Calculated properties

compound; space group; case; functional; remark; calculated band gap [eV]; observed
Al2SeS; R3m; -; DFT (LDA); -; 1.10; -
GaAlSb2(010) slab; Cm; 5.5 Å thick layer; DFT-PBEsol; -; 0.00; -
rutile-type silicon(IV) oxide; -; -; HSE06@PBE; -; 7.56; optical gap 8.75 eV (single crystal, 290 K, optical absorption threshold)
Na4SiGeS4O2; Cm; -; DFT-r2SCAN; -; 3.06; -
In2GaP3; Imm2; (100) surface, 4.0 Å film; HSE06@PBE; -; 2.42; -
2H-carborundum(11-20) slab; -; 10.8 Å layer with hydrogen surface passivation; DFT-PBEsol; -; 2.62; bulk SiC (2H, P63mc): band gap 3.2 eV
HfZrTi2N4(11-20) slab; R-3m; 7.8 Å thick layer; DFT-PBE; -; 0.00; -
B20 CoSi; P213; (001) surface, 4.4 Å film; WC; -; 0.00; -
Ag4Al(10-11) slab; R-3m; 5.0 Å thick layer; DFT-r2SCAN; -; 0.00; -
NaLiAl2O4; C2/m; -; HSE06@PBE; -; 7.44; -
NbWS4; Pm; two-dimensional (2D) nanosheet, 2L; DFT (LDA); -; 0.00; -
Pd7Se2(010) slab; P21/c; 10.7 Å thick layer; DFT-PBEsol; -; 0.00; -
TiPtCuAl3(010) slab; Amm2; 5.5 Å thick layer; DFT-r2SCAN; -; 0.00; -
γ-TaNO(001) slab; -; 19.2 Å thick layer; PBE0@PBE; -; 3.60; bulk TaNO (C2/m): band gap 2.03 eV (powder, optical)
Au (gold); -; (111) surface slab, thickness of about 7 Å, with substitution of the outermost Au by Fe; revPBE; -; 0.00; -
In2GaAlS6; R3; -; DFT-HSE06; -; 1.72; -
CuPt-ordered InAlP2; R3m; (11-20) surface, 8.1 Å film; LAK; -; 2.05; In0.5Al0.5P (zincblende random alloy, F-43m): smallest direct gap 2.6 eV (film, low-temperature optical absorption)
Hf3Se5S; P31m; sheet, 1 layer; DFT (LDA); -; 0.62; -
TiSn3S4TeSe3; Cm; -; TPSS; -; 0.00; -
RuCoPtNi(110) slab; P4mm; 7.4 Å thick layer; DFT-r2SCAN; -; 0.00; -
Al5GaAs6; P31m; (10-10) surface, 12.1 Å film; r2SCAN+D3(BJ)-ATM; -; 1.67; -
Sc2AlInO6; R3; -; DFT-HSE06; -; 5.50; -
rock-salt PbSe; Fm-3m; -; GW (G0W0 from PBE); -; 0.72; band gap 0.27 eV (halite)
SnGe4Te5; Cm; -; HSEsol; doubtful: the step to a band edge, which was taken from another method's bands, may not hold here; 0.47; -
GaInAsSb; P3m1; -; DFT-PBEsol; -; 0.00; -
Na2TaNbS6; R3; -; DFT (LDA); -; 0.82; -
CrB-type zirconium monosilicide(010) slab; -; 19.8 Å thick layer; DFT-PBE; -; 0.00; bulk ZrSi (B27, Pnma): band gap 0 eV (metallic, no gap)
2H-SnS2; P-3m1; sheet, 2 layers; PBE+D3(BJ); -; 1.51; SnS2 (P-3m1): band gap 2.27 eV (monolayer)
GeTe (germanium(II) telluride); -; (11-20) surface slab, thickness of about 10 Å, with substitution of the outermost Ge by Pb; DFT-r2SCAN; -; 0.32; -
YAuSn; -; (10-10) surface slab, approximately 8 Å thick; DFT-HSE06; -; 0.00; -
HgZn3S4; Cm; (010) surface, 3.9 Å film; HSE06@PBE; -; 3.55; -
K3SO2; P3; -; HSE06@PBE; -; 3.16; -